Simulation summary

Within SCAN, ordered Mg₀.₅Zn₀.₅O (R3̄m, rhombohedral) (remark: doubtful: it includes the strain energy of another functional's geometry) is found to have a heat of formation of -2.30 eV per atom.
TaLi₇S₆ (R3, rhombohedral) was studied in LAK (remark: doubtful: it includes the strain energy of another functional's geometry), where its heat of formation equals -1.40 eV per atom.
ZrNbCN (P4mm) (P4mm order with 17% unlike pairs) was studied in DFT-PBEsol (remark: doubtful: it includes the strain energy of another functional's geometry), where its heat of formation equals -1.18 eV per atom.
Al4SbAs3 (P-43m) was studied in PET-OMAD-S (machine-learned potential), where its heat of formation equals -0.33 eV per atom.
TaZnNa₂O₄ (P6̄m2, hexagonal) was studied in DFT-PBE, where its heat of formation equals -1.79 eV per atom.
Within MACE-MPA-0 (machine-learned potential), PbSb₄Te₇ (P3̄m1, trigonal) (remark: doubtful: it includes the strain energy of another functional's geometry) is found to have a heat of formation of -0.19 eV per atom.
Within SevenNet-0 (machine-learned potential), Ga₄InAs₃Sb₂ (Cm, monoclinic) is found to have a heat of formation of -0.23 eV per atom.
Ti₂YLaO₆ (P4/mmm, tetragonal) was studied in DFT (LDA) (remark: doubtful: it includes the strain energy of another functional's geometry), where its heat of formation equals -3.44 eV per atom.
Within DFT-PBE, TaSiC₂ (P6₃mc, hexagonal) is found to have a heat of formation of 0.07 eV per atom.
NbSc₂SrO₆ (Pmc2₁, orthorhombic) was studied in DFT-r2SCAN (remark: doubtful: it includes the strain energy of another functional's geometry), where its heat of formation equals -3.28 eV per atom.
Sn₂SrPbO₆ (P4/mmm, tetragonal) was studied in DFT-r2SCAN, where its heat of formation equals -2.00 eV per atom.
Sn₂CaSrO₆ (Pmma, orthorhombic) (Pmma configuration, 33% heteroatomic pairs) was studied in MACE-MPA-0 (machine-learned potential), where its heat of formation equals -2.37 eV per atom.
Within DFT-PBE, BiInOF₅ (C2/m, monoclinic) (remark: doubtful: it includes the strain energy of another functional's geometry) is found to have a heat of formation of -2.00 eV per atom.
BiIn3O6 (R3) was studied in rSCAN (remark: doubtful: it includes the strain energy of another functional's geometry), where its heat of formation equals -1.65 eV per atom.
AlNaSiO₄ (P6₃, hexagonal) was studied in DFT-PBEsol, where its heat of formation equals -2.78 eV per atom. Experimentally, AlNaSiO4 (nepheline, P63) has a formation enthalpy of -497 kcal/mol, or -3.079 eV/atom (298 K).
Within LAK, ordered Sn₀.₂₅Si₀.₂₅Ge₀.₅ (R3m, rhombohedral) (remark: doubtful: it includes the strain energy of another functional's geometry) is found to have a heat of formation of 0.13 eV per atom.
Within DFT-PBE, TiZrSr₂O₆ (P4mm, tetragonal) is found to have a heat of formation of -3.20 eV per atom.
Within r2SCAN+D3(BJ), ZnK₆S₄ (P6₃mc, hexagonal) (remark: doubtful: it includes the strain energy of another functional's geometry) is found to have a heat of formation of -1.36 eV per atom.
ordered Ge₀.₄Si₀.₆ (Cm, monoclinic) was studied in PET-MAD-S 1.6 (machine-learned potential), where its heat of formation equals 0.00 eV per atom.
Within DFT-PBEsol, CoY₂SrO₅ (Immm, orthorhombic) is found to have a heat of formation of -2.79 eV per atom.
Zr₂CaSrO₆ (P4/mmm, tetragonal) was studied in revPBE (remark: doubtful: it includes the strain energy of another functional's geometry), where its heat of formation equals -3.25 eV per atom.
Within DFT-PBE, Ga₃Pt₃BC (Amm2, orthorhombic) is found to have a heat of formation of 0.34 eV per atom.
Li4AgCuBi2 (R3m) was studied in DFT-r2SCAN (remark: doubtful: it includes the strain energy of another functional's geometry), where its heat of formation equals -0.35 eV per atom.
Within RPBE, CuSbS2 (R-3m) (remark: doubtful: it includes the strain energy of another functional's geometry) is found to have a heat of formation of 0.01 eV per atom. When CuSbS2 (Pnma) is measured, the formation enthalpy is -126.9 kJ/mol (powder, 298 K, EMF with a Cu+ solid electrolyte).
MoTaS₂Se₂ (P6̄m2, hexagonal) was studied in DFT-PBE (remark: doubtful: it includes the strain energy of another functional's geometry), where its heat of formation equals -0.78 eV per atom.
Within DFT-PBE, Nb2CrP (C2) is found to have a heat of formation of -0.44 eV per atom.
NiPS₄ (C2/m, monoclinic) was studied in rVV10, where its heat of formation equals -0.32 eV per atom.
Within DFT (LDA), PbMgSSe (R3m) is found to have a heat of formation of -0.83 eV per atom.
B2AsSb (R3m) was studied in DFT-PBEsol, where its heat of formation equals 0.24 eV per atom.
Within SevenNet-0 (machine-learned potential), AlLuGa₂O₆ (R3, rhombohedral) is found to have a heat of formation of -2.58 eV per atom.
Within DFT-PBEsol, ordered Cd₀.₂Mg₀.₈S (R3m, rhombohedral) is found to have a heat of formation of -1.26 eV per atom.
Within MACE-MPA-0+D3(BJ) (machine-learned potential), Au2HgSiTe4 (I-42m) is found to have a heat of formation of 0.01 eV per atom.